Calculated properties

crystal & space group & system & functional & remark & theoretical band gap [eV] & observed \\
\hline
Ni$_3$Ti$_3$Ge$_2$Si & P$\bar{6}$2m & - & HSE06 hybrid DFT & - & 0.00 & - \\
Ir-Ni compound IrNi & R$\bar{3}$m & (10$\bar{1}$0) slab, film thickness 6.1 Å & HSE06 hybrid DFT & - & 0.00 & - \\
cobalt platinum fluoride (CoPtF$_6$) & R$\bar{3}$ & - & HSE06 hybrid DFT & - & 3.21 & - \\
Cu-Zn-Al compound Cu$_4$Zn$_4$Al & I4/mmm & (110) slab, film thickness 11.0 Å & DFT-LDA & - & 0.00 & - \\
Zr-Sn-Bi compound Zr$_6$SnBi$_2$ & P$\bar{6}$2m & (10$\bar{1}$0) slab, film thickness 13.3 Å & r2SCAN meta-GGA & - & 0.00 & - \\
calcium chromium nitride (Ca$_2$CrN$_3$) & P$\bar{1}$ & (100) slab, film thickness 4.7 Å & HISS & - & 2.25 & - \\
Ni-Au-Sn compound Ni$_2$AuSn$_4$ & R$\bar{3}$m & (11$\bar{2}$0) slab, film thickness 4.2 Å & HSE06 hybrid DFT & - & 0.00 & - \\
Co4PdNi & P3m1 & (11-20) surface, 6.3 Å film & HSE06 hybrid DFT & - & 0.00 & - \\
Mo-Rh-Pt compound MoRh$_4$Pt$_4$ & I4/mmm & (110) slab, film thickness 11.5 Å & SOGGA & - & 0.00 & - \\
Fe$_2$NbZrAsP & Pmn2$_1$ & - & PBEsol+DMFT & - & 0.00 & - \\
yttrium platinum zinc silicide (Y$_3$PtZn$_3$Si$_2$) & - & (10$\bar{1}$0) slab, thickness ≈ 12 Å, indices referred to the ordered cell, Lu substituted for the outermost Y & DFT (PBEsol) & - & 0.00 & - \\
Th-Pt compound ThPt$_2$ & I4/mmm & (001) slab, film thickness 14.3 Å & HSE06 hybrid DFT & - & 0.00 & bulk ThPt2 (I4/mmm): band gap = 0 eV (metallic, no gap) \\
zinc tin phosphide (ZnSnP$_2$) & Fdd2 & - & M06-SX & - & 1.88 & ZnSnP2 (chalcopyrite, I-42d): band gap = 1.45 eV \\
BaAgCuSb2 & P4/nmm & (100) surface, 9.4 Å film & HISS & - & 0.00 & - \\
tantalum molybdenum oxide (Ta$_2$MoO$_6$) & C2/m & - & HSEsol & - & 0.00 & - \\
honeycomb IrLi$_2$O$_3$(010) surface & - & film thickness 8.4 Å & HISS+SOC & - & 1.48 & bulk IrLi2O3 (C2/m): band gap = 0.34 eV (optical conductivity onset) \\
Ge$_3$Si & P2$_1$/m & - & HSEsol & - & 0.74 & - \\
Cd$_5$S$_2$SeTe$_2$(010) surface & Cm & film thickness 6.5 Å & HSE06 hybrid DFT & - & 2.34 & - \\
In$_5$P$_4$As & I$\bar{4}$ & - & AM05 & - & 0.48 & - \\
scandium indium aluminum nitride (ScInAl$_4$N$_6$) & Cm & - & SCAN & - & 2.92 & - \\
Ta-W-Mo compound Ta$_5$WMo$_4$ & P4/mmm & (110) slab, film thickness 9.0 Å & HISS & - & 0.00 & - \\
indium aluminum phosphide (In$_2$Al$_3$P$_5$) & R3m & - & PBEsol+D3(BJ) & - & 1.00 & - \\
Sr-La-Ag-In compound SrLaAgIn & F$\bar{4}$3m & (110) slab, film thickness 8.2 Å & HSEsol+SOC & - & 0.00 & - \\
Ba-Pt-Cu compound Ba$_2$Pt$_3$Cu & R$\bar{3}$m & - & r²SCAN+SOC & - & 0.00 & - \\
rubidium zinc germanide (Rb$_2$ZnGe) & Cmcm & (010) slab, film thickness 19.6 Å & HSE03 & - & 0.00 & - \\
InGa4As2Sb3 & I-4m2 & (100) surface, 6.4 Å film & r²SCAN+rVV10 & - & 0.00 & - \\
barium iridium oxide (Ba$_3$IrO$_6$) & C2/m & - & HSE06 hybrid DFT & not the ground state & 1.67 & - \\
tantalum niobium tungsten silicide (TaNbWSi$_6$) & Fmm2 & (010) slab, film thickness 8.0 Å & HSE06 hybrid DFT & - & 0.00 & - \\
barium yttrium zinc germanide (BaYZn$_2$Ge$_2$) & - & (11$\bar{2}$0) slab, thickness ≈ 8 Å, indices referred to the ordered cell, Li substituted for the outermost Zn & HSE06 hybrid DFT & - & 0.00 & - \\
titanium molybdenum germanide (TiMoGe$_4$) & F222 & (110) slab, film thickness 6.4 Å & DFT (PBEsol) & - & 0.00 & - \\
BeGeN$_2$(010) surface & Pna2$_1$ & film thickness 11.8 Å & HSE06 hybrid DFT & - & 4.00 & bulk BeGeN2 (Pmc21): band gap = 4.9 eV (powder, diffuse reflectance) \\
LaCoBC & P4/nmm & - & HSE06 hybrid DFT & - & 0.00 & - \\